Simulation summary

## BaSr2SnO5 [Immm]
r²SCAN results
electron occupation of the 5p subshell per barium atom: 5.9
barycentre of the filled part of the Ba 5p band referenced to the valence band edge E_v: -11.26 eV
electron occupation of the 5s subshell per tin atom: 0.6
barycentre of the filled part of the Sn 5s band referenced to the valence band edge E_v: -6.06 eV
electron occupation of the 5p subshell per tin atom: 0.9
barycentre of the filled part of the Sn 5p band referenced to the valence band edge E_v: -3.30 eV

## DyPtIn intermetallic [#189]
r²SCAN results
Re(ε) at 633 nm: 4.4
imaginary permittivity ε″ at 633 nm: 18

## BaPt4Ga2 intermetallic [#136]
r²SCAN results
principal component of the electric field gradient at the barium site: 4.44 ×10²¹ V/m²
barium electric field gradient (EFG) asymmetry parameter: 0.77
abs(C_Q) for Ba: 25.3 MHz
highest nuclear quadrupole resonance frequency of barium: 13.9 MHz
principal component of the electric field gradient at the gallium site: 10.6 ×10²¹ V/m²
gallium electric field gradient (EFG) asymmetry parameter: 0.29

## MgZn2-type GdRu2
r²SCAN results
volume scaling exponent of the magnetic moment: 1.06
bulk modulus B: 161 GPa

## rubidium yttrium zirconium sulfide Rb2Y2ZrS6 [#12]
r2SCAN+rVV10 results
effective electron mass in the b direction: 0.49 m0
m_e* at 7° from the (100) plane normal: 0.88 m0
conduction-band effective mass at 7° from the c axis: 1.8 m0

## lithium copper fluoride Li6CuF8 [#139]
HSE results
calculated direct gap E_g^dir: 4.36 eV

## TaS3 (tantalum trisulfide) [#12]
r2SCAN+rVV10 results
electron occupation of the 5d subshell per tantalum atom: 3.7
electron occupation of the 3p subshell per sulfur atom: 4.3
DOS-weighted average of E − E_F over occupied S 3p states: -4.38 eV

## PtSi (platinum silicide) [#166]
r²SCAN results
volume per atom: 16.2 Å^3/atom
lab value: PtSi (Pnma): volume 14.95 Å³/atom (diffraction)